With HSE06, we obtain for trigonal RhBaAsO6 in P312 (on the lattice of BaRhSbO6) a minimum optical phonon frequency ω_min at the Γ point (imaginary modes negative) of 73.34 cm⁻¹.

Experiment gives CdS (F-43m) a highest zone-centre phonon of 246 cm⁻¹ (film, 4.1 nm, 100 K, in situ resonant Raman). Calculations on wurtzite CdS in P63mc (+2.25% shear strain between [0001] and [1-100]) with Stillinger-Weber (force field) (remark: without LO-TO splitting) yield a maximum zone-center phonon frequency (no LO-TO splitting) of 385 cm⁻¹.

Calculations on rhombohedral AuCsF6 in R-3 (-3% biaxial strain in the (10-10) plane) with PBEsol yield a minimum optical phonon frequency ω_min at the Γ point (imaginary modes negative) of 49.06 cm⁻¹, an ε_∞ (isotropic average) of 2.537 and a long-wavelength index of refraction (isotropic average) of 1.593.

Calculations on monoclinic Nb2Ba2O7 in C2/m (-1.5% uniaxial strain along [010]) with HSE06 yield a calculated E_g of 5.82 eV.